First-principles data

Calculations on NO3Br (P212121) with r2SCAN+rVV10 yield a volume of 15.3 Å³ per atom. Calculations on AlO (aluminum(II) oxide) (Pnnm) with r2SCAN yield a volume of 14.4 Å³ per atom. Calculations on Zn24Hg7CaS32 (Cm) with r2SCANh yield a volume of 21.1 Å³ per atom. With r2SCAN, we obtain for Pd5Ti (Cmmm) a volume of 14.8 Å³ per atom. Calculations on Zn2LaPN4 (I-42m) with HSE06 yield a volume of 11.9 Å³ per atom. With r2SCAN+rVV10, we obtain for ordered Cd0.2Zn0.8Se (I-4m2) a volume of 23.5 Å³ per atom. Calculations on Bi(N3)3 (bismuth triazide) (P-1) with r2SCAN yield a volume of 14.2 Å³ per atom. Calculations on Al2CS (R-3m) with r2SCAN yield a volume of 15.8 Å³ per atom. With r2SCAN+rVV10, we obtain for α-NaFeO2-type HfSrN2 a volume of 14.2 Å³ per atom. With r2SCAN+rVV10, we obtain for BeCu2GeTe4 (I-42m) a volume of 25.3 Å³ per atom. Calculations on Bi8MnAl7B16O48 (C2) with r2SCAN yield a volume of 13.3 Å³ per atom. With r2SCAN, we obtain for BiPd40Mg8Sb7 (I4/mmm) a volume of 16.9 Å³ per atom. Calculations on stannite copper cadmium germanium sulfide with r2SCAN yield a volume of 19.8 Å³ per atom. As measured, Cu2CdGeS4 (Pmn21) has a volume of 19.85 Å³/atom (diffraction). Calculations on ZnCd2Se2S (Cmc2_1) with r2SCAN yield a volume of 25.4 Å³ per atom. Calculations on CuAu-ordered In0.5Ga0.5P (P-4m2) with HSEsol yield a volume of 22.4 Å³ per atom. Calculations on Pt4SeS3 (P-4m2) with HSE06 yield a volume of 19.3 Å³ per atom. With r2SCAN+rVV10, we obtain for Rh2CaO4 (Pnma) a volume of 10.7 Å³ per atom. Experimentally, it has a volume of 10.48 Å³/atom (diffraction). With r2SCAN, we obtain for orthorhombic BiBO a volume of 8.8 Å³ per atom. When BiB3O6 (C2) is measured, the volume is 11.13 Å³/atom (diffraction). Calculations on LaAsO3 (P2_1/m) with r2SCAN yield a volume of 14.2 Å³ per atom. Calculations on Cr2Rh2C (R-3m) with r2SCAN yield a volume of 11.3 Å³ per atom. With r2SCAN, we obtain for hexagonal gadolinium disilicide a volume of 19.3 Å³ per atom. Calculations on InSc3S (Pnma) with r2SCAN yield a volume of 21.3 Å³ per atom. Calculations on Al3ReNb4 (I4/mcm) with r2SCAN yield a volume of 16.5 Å³ per atom. With r2SCAN, we obtain for Zn2RhCa (Pnma) a volume of 18.8 Å³ per atom.